| Compound | Symmetry | Method | Remark | S-wave velocity of the polycrystalline material [km/s] | Debye temperature ΘD from the average sound velocity [K] | experiment |
|---|---|---|---|---|---|---|
| Be1 Cd3 Se2 Te2 | #35 | BEEF-vdW | - | 1.795 | 193.0 | - |
| ordered GaP0.6Sb0.4 | #119 | GGA-PBEsol | - | 2.897 | 335.7 | - |
| ScAl2In3Se6 | Cm | GGA-PBEsol | - | 2.176 | 252.9 | - |
| Al1 Ga2 H3 K3 Sb3 | #8 | GGA-PBEsol | - | 2.132 | 240.5 | - |
| Al2 B1 Ga1 N4 | #82 | GGA-PBEsol | - | 5.846 | 915.1 | - |
| Na2 Pb1 S3 Se1 Th1 | #6 | HSE | - | 2.033 | 227.3 | - |
| gallium tantalum oxide GaTaO4 | #65 | GGA-PBEsol | - | 3.565 | 533.8 | - |
| La2Ru3Fe intermetallic | #166 | GGA-PBEsol | - | 1.225 | 159.1 | - |
| C7 Ge1 Si6 | #160 | GGA-PBEsol | - | 7.020 | 1049 | - |
| PdRh3Co6 intermetallic | #38 | PET-OMat-S (machine-learned potential) | - | 3.110 | 445.1 | - |
| YSc3Cu4Si4 | C2/m | GGA-PBEsol | - | 3.502 | 459.5 | - |
| niobium titanium silicide NbTiSi2 | #38 | HSE | - | 4.338 | 584.2 | - |
| Y2InSbO7 | Ama2 | GGA-PBEsol | - | 3.609 | 512.4 | - |
| As1 Fr4 P1 Zn1 | #160 | PET-MAD-S 1.6 (machine-learned potential) | - | 0.760 | 72.00 | - |
| ordered Ta0.5Nb0.5 | #65 | r²SCAN | - | 1.977 | 253.2 | Ta0.5Nb0.5 (alloy, Im-3m): Debye temperature = 239 K (calorimetric, T³ term of normal-state heat capacity) |
| B2NP | P3m1 | GFN1-xTB (tight binding) | - | 7.519 | 1187 | - |
| NiRu3 | C2/m | HSE | - | 3.856 | 547.8 | - |
| Be2Zn2STe3 | Pmm2 | BLYP+D4 | - | 2.558 | 298.0 | - |
| Ca4 S1 Se7 Sn2 | #6 | SevenNet-0 (machine-learned potential) | - | 1.923 | 214.2 | - |
| FeCo2Ir6 intermetallic | #162 | SevenNet-l3i5 (machine-learned potential) | not the ground state | 2.662 | 369.8 | - |
| K2CdBr3Cl | Cm | GGA-PBEsol | - | 1.505 | 159.7 | - |
| Ag2 Ba1 S3 Se1 Si1 | #1 | GGA-PBEsol | - | 1.885 | 221.3 | - |
| Cd1 Mg5 S2 Se2 Te2 | #1 | GGA-PBEsol | - | 2.021 | 224.9 | - |
| Pd5Ni intermetallic | #123 | BEEF-vdW | - | 2.234 | 302.2 | - |
| CaCo2O6 | P-31m | GGA-PBEsol | - | 3.532 | 527.0 | - |
| Zr2VIn3 intermetallic | #166 | HSE | - | 3.026 | 360.6 | - |
| hcp Ca | - | LDA | - | 2.428 | 238.9 | Ca (Fm-3m): transverse speed of sound = 2.49 km/s; Ca (fcc, Fm-3m): Debye temperature = 230 K (low-temperature value) |
| Sn7Ge6Pb2Si | Pm | SevenNet-l3i5 (machine-learned potential) | - | 1.457 | 156.2 | - |
| Ba2 Cu2 Hf1 S4 Se1 | #12 | GGA-PBEsol | - | 2.261 | 267.5 | - |
| AlPO3Se | P1 | GGA-PBEsol | - | 2.688 | 336.1 | - |
| La2RuAg intermetallic | #11 | GGA-PBEsol | - | 1.443 | 165.1 | - |
| lutetium scandium sulfide Lu2ScS4 | #8 | SevenNet-l3i5 (machine-learned potential) | - | 2.395 | 282.7 | - |